Computed values

Formula  Symmetry  lab value  Theory  Remark  Calculated band gap [eV]
OsSi2  Cmce  band gap 1.4 eV (β-FeSi2 type, orthorhombic, 300 K, indirect)  DD-r2SCANH with spin-orbit coupling  -  1.45
TlSb(PO4)2  P-3, no. 147  -  DD-r2SCANH with spin-orbit coupling  -  5.84
AlVO3  R3c, no. 161  -  DFT-HSE06  -  2.97
Sb2Se2S  Pnma, no. 62  Sb2Se2S (alloy, Pnma): band gap 1.25 eV (nanostructure, optical absorption)  DD-RSH-CAM with spin-orbit coupling  -  1.47
rhombohedral BiAlO3  R3c  -  DD-RSH-CAM with spin-orbit coupling  -  4.32
DyCrSe3  Pnma, no. 62  -  r2SCAN+rVV10  4f levels left out  0.38
Sr3Al3N5  P-1, no. 2  -  DFT-HSE06  -  3.35
Ag2HgGeTe2S2  C2, no. 5  -  DFT-HSE06  -  1.11
Zn2GaAsN4  I-4, no. 82  -  DFT-HSE06  -  3.09
KSbP2Se6  P2_1, no. 4  -  DFT-HSE06  -  2.58
holmium aluminum garnet (Ho3Al5O12)  -  -  DFT-HSE06  4f levels left out  6.36
InThO  P4/nmm  -  DFT-HSE06  -  0.00
yttrium pyrogermanate  C2/m, no. 12  -  DFT-HSE06  -  5.90
Ca3Cu12NiSn16O48  Fmm2  -  DFT-HSE06  -  3.10
alpha-lithium nitride  -  band gap 2.18 eV (hexagonal alpha-Li3N, single crystal, optical measurement)  DFT-r2SCAN  -  1.48
C6H4SBr2  P21/c  -  DFT-HSE06  -  3.42